| Formula | Space group | System | Theory | Remark | Result | expt. |
|---|---|---|---|---|---|---|
| Nd2PtPdP2 | P-6m2, hexagonal | at the lattice parameters of La2PtPdP2 | HSE12s | - | calculated electronic band gap 0.0 eV | - |
| Cs2H2S | I4/mmm, tetragonal | - | DFT-LDA | - | average volume per atom 24 Å3/atom | - |
| cadmoselite (cadmium selenide) | - | -1.5% uniaxial strain parallel to [11-20] | MACE-MPA-0 (machine-learned potential) | - | energy relative to the unstrained structure 0.781 meV per atom; uniaxial stress (+ tensile, − compressive) -0.555 GPa | - |
| Li2BiSbSe4 | P2/m | on the lattice of Li2BiSbS4 | r²SCAN | - | ⟨dNN⟩ 2.706 Å; average of the 6 shortest interatomic distances from the Se site 2.762 Å | - |
| Sr2Zn2OSe2F2 | I4/mmm | on the lattice of Ba2Zn2OSe2F2 | HSE06+BSE | - | binding energy of the lowest zero-momentum exciton 0.515 eV; refractive index at 589 nm including excitonic effects 2.445 | - |
| MgHf2C | R3m, rhombohedral | - | MACE-MPA-0 (machine-learned potential) | - | formation enthalpy -0.5 eV/atom | - |
| corundum vanadium(III) oxide | - | -3% biaxial strain in (10-10), no Poisson relaxation | r²SCAN | doubtful | energy relative to the unstrained structure 27.68 meV per atom; average of the two in-plane principal stresses (tension taken as positive) -16.31 GPa | - |
| Sc2N | P-3m1, trigonal | - | SevenNet-l3i5 (machine-learned potential) | without LO-TO splitting | ω_max(Γ) 427 1/cm | - |
| CsLaTl2I6 | R3, rhombohedral | - | optB88-vdW | - | calculated direct gap Eg,dir 2.784 eV | - |
| FeAs2 | Pnnm | at 4 GPa | GGA-PBEsol | - | average volume per atom 14 Å3/atom | FeAs2 (Pnnm) at ambient pressure: volume 15.24 Å³/atom (diffraction) |
| molybdenum triboride | R-3m, rhombohedral | - | r²SCAN | - | formation enthalpy -0.3 eV/atom | - |
| Ga3SeS2 | P-1, triclinic | - | DFT-LDA | - | average volume per atom 22 Å3/atom | - |
| Ca2Ge2TeSe3 | Pm, monoclinic | - | PET-MAD-S 1.6 (machine-learned potential) | - | formation enthalpy -1.1 eV/atom | - |
| Fr2NbSeCl5 | I4mm, tetragonal | - | GGA-PBEsol | - | average volume per atom 32 Å3/atom | - |
| rock salt sodium bromide | Fm-3m, cubic | - | DFT-LDA | - | average volume per atom 24 Å3/atom | volume 26.64 Å³/atom (diffraction) |
| MgCu2GeSe3Te | Cm, monoclinic | - | r²SCAN | - | frequency of the lowest Γ-point optical mode (negative values denote imaginary frequencies) 55.99 1/cm | - |
| BaSeBr | Immm, orthorhombic | - | GGA-PBEsol | - | total (electronic + ionic) dielectric constant 7 | - |
| CdHg2ZnS4 | Cm, monoclinic | -1.5% uniaxial strain parallel to [100] | HSE | - | average volume per atom 24 Å3/atom | - |
| SrGa2O4 | Pnma | - | GGA-PBEsol | - | total (electronic + ionic) dielectric constant 16 | SrGa2O4 (phase not stated): static permittivity 9.2 (ceramic, at microwave frequency, sintered at 1275 C) |
| W3Ta4Mo5 | Imm2, orthorhombic | - | HSE | - | bulk modulus K 272 GPa | - |
| CaCd2ZnSe4 | R3m, rhombohedral | - | HISS | without LO-TO splitting | ω_max(Γ) 263 1/cm | - |
| TeSe2 | C2, monoclinic | -0.8% uniaxial strain parallel to [010] | HSE06+D3 | - | calculated electronic band gap 1.6 eV | - |
| Mo2Ga2C | P6_3/mmc, hexagonal | - | PET-OMAD-S (machine-learned potential) | - | formation enthalpy -0.2 eV/atom | - |
| Sc2In2AlN5 | R3m, rhombohedral | 2 GPa | r²SCAN | - | lattice constant a 3.170 Å; c-axis lattice parameter 38.47 Å; ρ 6.197 g cm⁻³; ⟨dNN⟩ 2.209 Å; minimum distance from In to its nearest neighbors 2.286 Å; longest In bond length in the first coordination shell 2.316 Å | - |